DFT results

[r2SCAN+rVV10] K3La3ZrS8 [R-3m]: atomic volume = 29.2 Å³ per atom
[r²SCAN] Cs3PuNb2O8 [P-3m1]: atomic volume = 21.2 Å³ per atom
[r²SCAN] Na2CaV4O12 [P4/nbm]: atomic volume = 13.9 Å³ per atom
[r2SCAN+U] Na2NiO3 [Fddd]: atomic volume = 9.8 Å³ per atom
[r²SCAN] Na4Si23 [Pm-3n]: atomic volume = 19.6 Å³ per atom; vs experimental value: volume 19.64 Å³/atom (diffraction)
[r²SCAN] Y2TaRu5B2 [P4/mbm]: atomic volume = 14.4 Å³ per atom
[r²SCAN] La2Zn3Ga5 [Ibam]: atomic volume = 19.6 Å³ per atom
[r2SCAN+rVV10] Tl3LaY2Se6 [C2/m]: atomic volume = 29.6 Å³ per atom
[r2SCAN+rVV10] C8H8ClCuN2 [P-1]: atomic volume = 10.6 Å³ per atom; vs experimental value: volume 11.36 Å³/atom (295 K, diffraction)
[r²SCAN] Sc6Si2Se3S [C2/m]: atomic volume = 20.1 Å³ per atom
[r²SCAN] FeRu5Ga6 [Immm]: atomic volume = 13.5 Å³ per atom
[r²SCAN] Sc4Fe2Ga5 [P2/m]: atomic volume = 17.6 Å³ per atom
[r²SCAN] TiV2W2 [P21/m]: atomic volume = 15.0 Å³ per atom
[r²SCAN] Ba3Ga4Al4 [Immm]: atomic volume = 26.3 Å³ per atom
[r2SCAN+rVV10] SrAl2Sb2 [R-3m]: atomic volume = 29.8 Å³ per atom
[r²SCAN] Fe3NiPt2 [C2/m]: atomic volume = 13.2 Å³ per atom
[r²SCAN] SrLaIn4 [F-43m]: atomic volume = 28.0 Å³ per atom
[r2SCAN+U] Sr2LaCoMnO7 [Cm]: atomic volume = 12.3 Å³ per atom
[r2SCAN+rVV10] TiAsSe4 [C2/m]: atomic volume = 22.9 Å³ per atom
[r²SCAN] CeCuMgS3 [P21/m]: atomic volume = 19.9 Å³ per atom
[r²SCAN] Ba3Pd2Sn7 [Cmmm]: atomic volume = 28.9 Å³ per atom
[r²SCAN] HfFe4Al8 [I4/mmm]: atomic volume = 14.0 Å³ per atom
[r²SCAN] Ca8MgCu2 [C2/m]: atomic volume = 33.3 Å³ per atom
[r²SCAN] KLiTlF5 [C2/c]: atomic volume = 16.4 Å³ per atom